[PET-MAD-S 1.6 (machine-learned potential)] ordered Si₀.₅Ge₀.₂₅Sn₀.₂₅ in Pm (remark: without LO-TO splitting): highest zone-center phonon = 457 cm-1
[PET-OMat-S (machine-learned potential)] Ag3CdNiSe4 in P-43m, +1% uniaxial strain along [001]: volume = 25.4 Å³/atom
[PET-MAD-S 1.6+D3(BJ) (machine-learned potential)] Ru4Ge3C in R3 (remark: without LO-TO splitting): highest zone-center phonon = 633 cm-1
[GGA-PBEsol] ordered In₀.₅Ga₁.₅O₃ in R3: density = 6.708 g/cm³, mean distance to the nearest neighbour = 1.956 Å, lattice constant a = 5.131 Å, lattice constant c = 13.68 Å, mean distance from the Ga site to its 6 nearest neighbours = 2.015 Å
[r2SCAN+rVV10] SrNdV₂O₅ in P4/mmm: calculated band gap = 0.00 eV
[HSE03] La₇Rh₃ in P6₃mc: calculated band gap = 0.00 eV [experiment: band gap 0 eV (D10_2, a metal, no gap)]
[LDA] PdNi in R-3m (remark: doubtful: it includes the strain energy of another functional's geometry): formation energy = 0.10 eV/atom
[GGA-PBEsol] ScSbGa4Al2N8 in I-4m2 (remark: doubtful: it includes the strain energy of another functional's geometry): formation energy = -0.77 eV/atom
[GGA-PBEsol] WMoO6 in Pmm2, +1.5% uniaxial strain along [001]: lattice constant a = 3.759 Å, lattice constant b = 7.469 Å, lattice constant c = 4.012 Å, density = 5.540 g/cm³, mean distance to the nearest neighbour = 1.814 Å, shortest distance from W to its first shell of neighbours = 1.759 Å
[WC] fluorite-type MgH₂: calculated band gap = 0.00 eV
[LDA] TaW₂MoSe₈ in Pmm2, +2% biaxial strain in (010), no Poisson relaxation: calculated band gap = 0.00 eV
[r2SCAN+D3(BJ)] NaYZr₂O₆ in Amm2, external pressure of 3 GPa: calculated band gap = 4.09 eV
[GGA-PBEsol] θ-Ni₂Si: density = 7.583 g/cm³, mean distance to the nearest neighbour = 2.308 Å, lattice constant a = 3.869 Å, lattice constant c = 4.915 Å, mean distance from the Ni site to its first shell of neighbours = 2.497 Å [experiment: density 7.91 g/cm³ (θ, hexagonal, high-temperature), a = 3.805, c = 4.89 Å (θ (Ni2In type))]
[GGA-PBEsol] GaAlN2 in P3m1, +1.5% biaxial strain in the (0001) plane: lattice constant a = 3.194 Å, lattice constant c = 15.16 Å, density = 4.640 g/cm³, mean distance to the nearest neighbour = 1.921 Å, shortest distance from Ga to its first shell of neighbours = 1.946 Å, longest distance from Ga to its first shell of neighbours = 1.967 Å
[rVV10] AuO₂ in Cmcm (remark: doubtful): lattice constant b = 10.53 Å, lattice constant c = 5.075 Å
[EAM (force field)] Ni3Pd in P-3m1: lowest optical phonon at the zone centre (negative if imaginary) = 20.40 cm⁻¹
[GGA-PBE] Pb₃Sn₂S₂Se₃ in R3m, +3% biaxial strain in (001), no Poisson relaxation: energy relative to the unstrained cell = 9.377 meV/atom, mean in-plane stress, positive in tension = 1.796 GPa
[optB86b-vdW] InGaAl2N4 in P3m1, +2% biaxial strain in the (11-20) plane: electron effective mass = 0.21 m_e
[MACE-MPA-0 (machine-learned potential)] cubic perovskite PbZrO₃: volume = 14.9 Å³/atom [experiment: PbZrO3 (Pbam): volume 14.27 Å³/atom (100 K, diffraction)]
[PET-OMat-S (machine-learned potential)] 14H-SiC in P3m1, -0.75% biaxial strain in the (10-10) plane: volume = 10.4 Å³/atom [experiment: unstrained SiC (P3m1): volume 10.35 Å³/atom (diffraction)]
[vdW-DF-cx] NbMoV₂O₈ in Pmmm: calculated band gap = 0.00 eV
[GGA-PBE] Hf4Sn2SiGeO16 in Pmmm, +1% uniaxial strain along [010]: lattice constant a = 6.240 Å, lattice constant b = 6.773 Å, lattice constant c = 6.740 Å, density = 7.625 g/cm³, mean distance to the nearest neighbour = 1.969 Å, shortest distance from Si to its first shell of neighbours = 1.841 Å
[MACE-MPA-0 (machine-learned potential)] GaAl₂BP₄ in Pm, biaxially strained by +1% in the (001) plane: energy relative to the unstrained cell = 1.368 meV/atom, mean in-plane stress, positive in tension = 1.185 GPa
[SCAN] ordered WS₁.₂₅Se₀.₇₅ in Pm, biaxially strained by +1% in the (001) plane: calculated smallest direct gap = 1.375 eV